DFT results

Task: estimate the PET-OMat-S (machine-learned potential) result for HfZr2O6 (No. 164) (under 2 GPa).
Answer: atomic volume 11.0 Å³ per atom

Task: estimate the PBEsol+D3 result for Li4Br3Cl (No. 221).
Answer: atomic volume 18.6 Å³ per atom

Task: estimate the LDA result for PdAg3 (No. 187).
Answer: atomic volume 15.6 Å³ per atom

Q: What does MACE-MPA-0 (machine-learned potential) give for CsW2P2 (I4/mmm)?
A: The atomic volume is 22.4 Å³ per atom.

Q: What does MACE-MPA-0 (machine-learned potential) give for Sr2NbSnO6 (No. 83)?
A: The atomic volume is 13.8 Å³ per atom.

Q: What does LDA give for klockmannite CuSe (P63/mmc) (-1.2% biaxial strain in the (0001) plane)?
A: The atomic volume is 18.5 Å³ per atom.
When unstrained CuSe (P63/mmc) is measured, the volume is 19.31 Å³/atom (diffraction).

Q: What does PBE give for Nb4C3N (No. 221)?
A: The atomic volume is 11.1 Å³ per atom.

Q: What does LDA give for ZnIn2S4 (No. 227)?
A: The atomic volume is 20.6 Å³ per atom.
Experimentally, it has a volume of 21.21 Å³/atom (diffraction).

Task: estimate the rigid-ion Morse (force field) result for Sn3GeO8 (No. 121).
Answer: atomic volume 11.2 Å³ per atom

Q: What does SevenNet-0 (machine-learned potential) give for Ca3ZrOsO7 (I4mm)?
A: The atomic volume is 14.0 Å³ per atom.

Task: estimate the PBEsol result for Na2Co3P2Cl2 (No. 15).
Answer: atomic volume 16.7 Å³ per atom

Q: What does PBEsol give for monoclinic ZrO2 (No. 14) (under uniaxial strain of +1.2% in the [100] direction)?
A: The atomic volume is 11.7 Å³ per atom.
As measured, unstrained ZrO2 (P21/c) has a volume of 11.88 Å³/atom (diffraction).

Task: estimate the CHGNet 0.3.0 (machine-learned potential) result for HfZr3O8 (No. 12) (under uniaxial strain of -1.5% in the [010] direction).
Answer: atomic volume 13.1 Å³ per atom

Q: What does PBE give for HgS (No. 152)?
A: The atomic volume is 21.0 Å³ per atom.
When HgS (P3121) is measured, the volume is 23.55 Å³/atom (diffraction).

Task: estimate the PET-OMAD-S (machine-learned potential) result for LiHV2O6 (No. 146).
Answer: atomic volume 8.5 Å³ per atom

Task: estimate the MACE-MPA-0 (machine-learned potential) result for Ti5Mo2C3N4 (No. 8).
Answer: atomic volume 9.9 Å³ per atom

Q: What does PET-OMat-S (machine-learned potential) give for Ti2V2CN (I-4m2)?
A: The atomic volume is 12.2 Å³ per atom.

Task: estimate the r²SCAN result for ScTaO4 (No. 36) (under uniaxial strain of -1.2% in the [100] direction).
Answer: atomic volume 12.7 Å³ per atom

Q: What does PBEsol give for Na2SiO3 (No. 36)?
A: The atomic volume is 12.9 Å³ per atom.
In the lab, it shows a volume of 12.58 Å³/atom (diffraction).

Task: estimate the PBEsol result for rock-salt TiC (No. 225).
Answer: atomic volume 9.9 Å³ per atom
Measurements on it find a volume of 10.13 Å³/atom (diffraction).

Q: What does PBE+D3(BJ) give for MoReS3Se (No. 156)?
A: The atomic volume is 17.5 Å³ per atom.

Q: What does MACE-MPA-0 (machine-learned potential) give for NaYSe2 (No. 166)?
A: The atomic volume is 26.3 Å³ per atom.

Task: estimate the PBEsol result for WSi2 (No. 225).
Answer: atomic volume 16.6 Å³ per atom
When WSi2 (I4/mmm) is measured, the volume is 13.48 Å³/atom (diffraction).

Q: What does PBEsol give for In2PAs (No. 160) (+1.5% equibiaxial strain in (0001))?
A: The atomic volume is 27.4 Å³ per atom.